First-principles data

La2AsPO8 (space group I-4), +2% uniaxial strain along [100] by HSE06 → unit-cell edge length c 11.81 Å, ρ_calc 5.497 g/cm3, mean NN distance 1.762 Å, shortest bond length from P to its first coordination sphere 1.548 Å, longest P bond length in the first coordination shell 1.548 Å, average strain perpendicular to the loading direction -0.759 %
Co4NiCu3 (space group R-3m), +1% biaxial strain in the (10-10) plane by PBEsol → unit-cell edge length c 12.25 Å, ρ_calc 9.277 g/cm3, mean NN distance 2.466 Å, shortest bond length from Co to its first coordination sphere 2.466 Å, longest Co bond length in the first coordination shell 2.500 Å, out-of-plane strain normal to (10-10) -0.843 %
AgAuGa2Se4 (space group I-4, No. 82), uniaxial strain ∥ [100]: +0.75% by HSE06 → unit-cell edge length c 11.13 Å, ρ_calc 6.350 g/cm3, mean NN distance 2.481 Å, shortest bond length from Ag to its first coordination sphere 2.652 Å, longest Ag bond length in the first coordination shell 2.652 Å, average strain perpendicular to the loading direction -0.301 %
ZnSe (space group P42/mnm), -1.5% biaxial strain in the (100) plane by HSE06 → unit-cell edge length c 3.988 Å, ρ_calc 4.979 g/cm3, mean NN distance 2.432 Å, shortest bond length from Zn to its first coordination sphere 2.432 Å, longest Zn bond length in the first coordination shell 2.508 Å, out-of-plane strain normal to (100) 1.762 % [experiment: unstrained ZnSe (F-43m): density 5.27 g/cm³ (300 K)]
α-WB, uniaxial strain ∥ [100]: +4.5% by r2SCAN → unit-cell edge length c 16.69 Å, ρ_calc 15.30 g/cm3, mean NN distance 2.122 Å, shortest bond length from W to its first coordination sphere 2.322 Å, longest W bond length in the first coordination shell 2.449 Å, average strain perpendicular to the loading direction -1.249 % [experiment: unstrained WB (tetragonal, I41/amd): density 16 g/cm³ (X-ray density); unstrained WB (α, MoB type, I41/amd): a = 3.115, c = 16.93 Å]
Tl2NbO3F (space group I4mm), -1% uniaxial strain along [100] by r2SCAN → unit-cell edge length c 15.28 Å, ρ_calc 7.992 g/cm3, mean NN distance 2.213 Å, longest Nb bond length in the first coordination shell 2.236 Å, average strain perpendicular to the loading direction 0.357 %
RbErS2 (space group R-3m, No. 166), uniaxial strain ∥ [1-100]: -2% by PBEsol → unit-cell edge length c 22.60 Å, ρ_calc 5.055 g/cm3, mean NN distance 2.849 Å, shortest bond length from Rb to its first coordination sphere 3.271 Å, longest Rb bond length in the first coordination shell 3.279 Å, average strain perpendicular to the loading direction 0.622 % [experiment: unstrained RbErS2 (R-3m): a = 4.026, c = 22.802 Å]
scheelite-type SrWO4, (110)-plane biaxial strain: -3.6% by HSE06 → unit-cell edge length c 11.57 Å, ρ_calc 6.510 g/cm3, mean NN distance 1.906 Å, shortest bond length from Sr to its first coordination sphere 2.522 Å, longest Sr bond length in the first coordination shell 2.687 Å, out-of-plane strain normal to (110) 3.111 % [experiment: unstrained SrWO4 (scheelite, I41/a): density 6.35 g/cm³ (calculated from X-ray cell); unstrained SrWO4 (tetragonal, I41/a): a = 5.4, c = 11.9 Å]
sigma-phase Ta2Al, uniaxial strain ∥ [100]: -0.5% by r2SCAN → unit-cell edge length c 5.202 Å, ρ_calc 12.70 g/cm3, mean NN distance 2.652 Å, shortest bond length from Al to its first coordination sphere 2.669 Å, longest Al bond length in the first coordination shell 3.068 Å, average strain perpendicular to the loading direction 0.122 % [experiment: unstrained Ta2Al (Nb2Al type, P42/mnm): a = 9.828, c = 5.232 Å; unstrained Ta2Al (P42/mnm): density 12.774 g/cm³ (X-ray)]
Nb2Co3Cu (space group R-3m), +1% biaxial strain in the (10-10) plane by r2SCAN → unit-cell edge length c 11.57 Å, ρ_calc 9.195 g/cm3, mean NN distance 2.503 Å, shortest bond length from Nb to its first coordination sphere 2.762 Å, longest Nb bond length in the first coordination shell 2.936 Å, out-of-plane strain normal to (10-10) -0.733 %
CsKSeF6 (space group P312, No. 149) by HSE06 (remark: doubtful: two programs disagree under PBEsol) → unit-cell edge length c 5.892 Å
NiAs-type ScTe, uniaxial strain ∥ [11-20]: -2.4% by r2SCAN (remark: doubtful) → unit-cell edge length c 7.011 Å [experiment: unstrained ScTe (NiAs type, P63/mmc): a = 4.12, c = 6.748 Å]
Ni4Cu3Zn (space group I4/mmm), -0.8% biaxial strain in the (100) plane by r2SCAN → unit-cell edge length c 11.13 Å, ρ_calc 9.291 g/cm3, mean NN distance 2.408 Å, shortest bond length from Ni to its first coordination sphere 2.400 Å, longest Ni bond length in the first coordination shell 2.441 Å, out-of-plane strain normal to (100) 0.532 %
CaBi2O6 (space group P-31m, No. 162), (10-10)-plane biaxial strain: +0.5% by HSE06 → unit-cell edge length c 5.071 Å, ρ_calc 6.884 g/cm3, mean NN distance 2.134 Å, shortest bond length from Bi to its first coordination sphere 2.096 Å, longest Bi bond length in the first coordination shell 2.103 Å, out-of-plane strain normal to (10-10) -0.373 %
AlB5N6 (space group P3m1, No. 156), (10-10)-plane biaxial strain: -3.6% by r2SCAN → unit-cell edge length c 12.67 Å, ρ_calc 3.661 g/cm3, mean NN distance 1.530 Å, shortest bond length from N to its first coordination sphere 1.483 Å, longest N bond length in the first coordination shell 1.627 Å, out-of-plane strain normal to (10-10) 1.178 %
KAgMnCl6 (space group P312, No. 149) by r2SCAN (remark: doubtful) → unit-cell edge length c 6.503 Å
chalcopyrite CuAlSe2, (100)-plane biaxial strain: +1.5% by HSE06 → unit-cell edge length c 11.20 Å, ρ_calc 4.658 g/cm3, mean NN distance 2.420 Å, shortest bond length from Al to its first coordination sphere 2.407 Å, longest Al bond length in the first coordination shell 2.409 Å, out-of-plane strain normal to (100) -1.703 % [experiment: unstrained CuAlSe2 (chalcopyrite, I-42d): a = 5.61, c = 10.92 Å (298 K), density 4.7 g/cm³]
Na3NbO8 (space group I-42m, No. 121) by r2SCAN (remark: doubtful: two programs disagree under PBEsol) → unit-cell edge length c 7.707 Å
CsAg3F6 (space group Cmmm, No. 65) by r2SCAN (remark: doubtful) → unit-cell edge length c 3.637 Å
Bi2O2Se (space group I4/mmm, No. 139), uniaxial strain ∥ [100]: +1.5% by HSE06 → unit-cell edge length c 12.21 Å, ρ_calc 9.496 g/cm3, mean NN distance 2.500 Å, shortest bond length from Se to its first coordination sphere 3.292 Å, longest Se bond length in the first coordination shell 3.933 Å, average strain perpendicular to the loading direction -0.444 % [experiment: unstrained Bi2O2Se (I4/mmm): a = 3.886, c = 12.207 Å (high-resolution X-ray diffraction)]
chalcopyrite MgSiP2 (space group I-42d), -0.5% uniaxial strain along [100] by HSE06 → unit-cell edge length c 10.20 Å, ρ_calc 2.293 g/cm3, mean NN distance 2.319 Å, shortest bond length from P to its first coordination sphere 2.246 Å, longest P bond length in the first coordination shell 2.247 Å, average strain perpendicular to the loading direction 0.193 % [experiment: unstrained MgSiP2 (I-42d): a = 5.72, c = 10.11 Å; unstrained MgSiP2 (chalcopyrite, I-42d): density 2.29 g/cm³ (from lattice constants)]
Al2PSb (space group I-42d), -1.6% uniaxial strain along [100] by HSE06 → unit-cell edge length c 11.61 Å, ρ_calc 3.529 g/cm3, mean NN distance 2.451 Å, shortest bond length from P to its first coordination sphere 2.387 Å, longest P bond length in the first coordination shell 2.390 Å, average strain perpendicular to the loading direction 0.530 %
O (space group P4_2/mnm, No. 136) by r2SCAN+D3(BJ) (remark: doubtful) → unit-cell edge length c 3.450 Å
AgBC4PN3 (space group R3m, No. 160), uniaxial strain ∥ [11-20]: -2.4% by HSE06 → unit-cell edge length c 10.91 Å, ρ_calc 1.917 g/cm3, mean NN distance 1.379 Å, shortest bond length from N to its first coordination sphere 1.151 Å, longest N bond length in the first coordination shell 1.151 Å, average strain perpendicular to the loading direction 0.950 %